{"compound": "magnesium telluride (MgTe)", "space_group": "F-43m", "system": "ε_biax = +1.6% in the (001) plane", "experiment": "unstrained MgTe (P63mc): volume 33.00 Å³/atom (diffraction)", "method": "DFT-PBEsol", "V/N [A^3/atom]": 34}
{"compound": "CdBeSeTe", "space_group": "P3m1", "method": "SCAN+rVV10", "ΔHf [eV per atom]": -0.5}
{"compound": "AlB2AsPSb", "space_group": "Cm", "method": "vdW-DF-cx", "remark": "doubtful: it includes the strain energy of another functional's geometry", "ΔE_mix vs. P3m1 AlB2P2Sb and P3m1 AlB2As2Sb [meV per atom]": 0.698}
{"compound": "Al2InGaAsSb3", "space_group": "Amm2", "method": "hybrid DFT (HSE06)", "ΔHf [eV per atom]": -0.3}
{"compound": "Rb3KH4", "space_group": "Pm-3m", "method": "DFT-PBEsol", "K0 [GPa]": 13}
{"compound": "MgTiRhIn", "space_group": "F-43m", "method": "TM", "harmonic mean of the directional hole effective masses [mₑ]": 0.941}
{"compound": "Cd2Zn3S2Te3", "space_group": "R3m", "method": "PET-OMat-S+D3(BJ) (machine-learned potential)", "ΔHf [eV per atom]": -0.5}
{"compound": "Pd3Pt3Ag2", "space_group": "C2/m", "method": "BEEF-vdW", "remark": "doubtful", "ΔE_mix vs. Cmmm Pd3Ag and Cmmm Pt3Ag [meV per atom]": -4.182}